Calculated properties

compound	symmetry	case	functional	remark	result	experimental value
hexagonal SiO₂	P6₃22	-	r²SCAN+D4	-	volume 15.7 Å³/atom	SiO2 (P3121): volume = 12.62 Å³/atom (diffraction)
rhombohedral Ge₃Sb₂Se₃Te₃	R3m	-	vdW-DF-C09	-	density of states within about 0.4 eV of the Fermi level 0.218 states/eV per atom	-
C4H8N10O8	P-1	-	TASK	doubtful	hole mass (harmonic mean over directions) 7.597 m_e	-
tetragonal Ba₃ZnAs₂O	P4/mmm	-	r²SCAN	-	lattice constant a 4.669 Å; lattice constant c 10.69 Å; density 4.584 g/cm³; mean distance to the nearest neighbour 2.526 Å; shortest distance from As to its first shell of neighbours 2.276 Å; longest distance from As to its first shell of neighbours 2.276 Å	-
tetragonal ordered Hg₀.₂Cd₀.₈S	I4̄	-	rSCAN	doubtful: it includes the strain energy of another functional's geometry	formation energy -0.70 eV/atom	-
tetragonal CaNiO₂	P4/mmm	at 12 gigapascals	LDA	-	density of states within about 0.2 eV of the Fermi level 0.691 states/eV per atom; mean Fermi velocity 2.195 10⁵ m/s; largest spin moment on one atom 0.173 μB	-
monoclinic Ti₂CoAl₄	Cm	-	r²SCAN	-	formation energy -0.29 eV/atom	-
trigonal GaAlNBi	P3m1	-	PBEsol	-	volume 19.0 Å³/atom	-
rhombohedral In₅GaAlN₇	R3m	-	MS0	-	mean electron effective mass 0.11 m_e	-
Cu2ZnSiS2Se2	Fmm2	-	LDA	doubtful: it includes the strain energy of another functional's geometry	formation energy -0.44 eV/atom	-
monoclinic Ir₂NiCu₂Al₅	Cm	+1.5% (010) biaxial strain	PET-OMAD-S (machine-learned potential)	-	volume 14.4 Å³/atom	-
Be4OsGe	F-43m	-	optPBE-vdW	-	formation energy -0.13 eV/atom	-
FeNiAl2	P4/mmm	-	GAM	-	lowest optical phonon at the zone centre (negative if imaginary) 207.6 cm⁻¹	-
tetragonal NaYSn₂O₆	P4/mmm	-	r²SCAN+rVV10	-	formation energy -2.36 eV/atom	-
rhombohedral Zn₃InAlSe₆	R3	-	PBEsol	doubtful	mean electronic relative permittivity 7.264; long-wavelength refractive index (mean over directions) 2.695	-
HfTi5Fe4Cu2	I4/mmm	-	r²SCAN	-	density of states within about 0.4 eV of the Fermi level 0.675 states/eV per atom	-
VWS3Se	P3m1	at 2 GPa	rVV10	-	volume 18.2 Å³/atom	-
ZrHf4Co	P4/mmm	-	PBEsol	-	density of states within about 0.2 eV of the Fermi level 1.028 states/eV per atom	-
trigonal KMgBiF₆	P312	at 3 gigapascals	BLYP	-	hole mass (harmonic mean over directions) 4.526 m_e	-
CuSn4	P3121	-	rev-vdW-DF2	-	density of states within about 0.4 eV of the Fermi level 0.468 states/eV per atom	-
tetragonal PbWO₄	I4₁/amd	-	SevenNet-0 (machine-learned potential)	-	lowest optical phonon at the zone centre (negative if imaginary) 44.73 cm⁻¹	-
CaZn2O3	Immm	at 15 GPa	AK13	-	computed band gap 2.45 eV	-
orthorhombic MgSnS₂	Pmmm	-	r²SCAN	-	density of states within about 0.4 eV of the Fermi level 0.053 states/eV per atom	-
orthorhombic C₈H₄Cr₂O₈P₂	Cmce	-	r²SCAN	-	mean electron effective mass 8.39 m_e	-
rhombohedral Mo₂Co₃	R3̄m	at the lattice parameters of Fe₂Co₃	PBEsol	-	density of states within about 0.2 eV of the Fermi level 1.446 states/eV per atom; spin polarisation near the Fermi level -17.54 %; largest spin moment on one atom 1.017 μB	-
rhombohedral FeCoPd₅	R3m	-	r²SCAN	-	density 10.84 g/cm³; mean distance to the nearest neighbour 2.621 Å; lattice constant a 2.732 Å; lattice constant c 46.02 Å; mean distance from the Pd site to its 12 nearest neighbours 2.735 Å	-
cubic Cu₃As	Pm3̄m	-	HSE06	-	volume 24.2 Å³/atom	Cu3As (P-3c1): volume = 13.48 Å³/atom (diffraction)
hexagonal CaNi₃Si₂	P6/mmm	+1% (101̄0) biaxial strain	WC	-	density of states within about 0.2 eV of the Fermi level 0.633 states/eV per atom	-
rhombohedral NaScS₂	R3̄m	uniaxial strain ∥ [112̄0]: -1.5%	SevenNet-0+D3(BJ) (machine-learned potential)	-	volume 19.2 Å³/atom	-
orthorhombic PbAl₂SnO₆	Amm2	-	r²SCAN+rVV10	-	computed smallest direct gap 1.954 eV	-
tetragonal In₄Ga₃AlAs₈	P4̄m2	uniaxial strain ∥ [110]: +1.5%	PBEsol	-	energy relative to the unstrained cell 0.932 meV/atom; uniaxial stress, positive in tension 0.846 GPa	-
tetragonal Au₇Cu	I4/mmm	-	HSE06	doubtful	density of states within about 0.2 eV of the Fermi level 0.239 states/eV per atom	-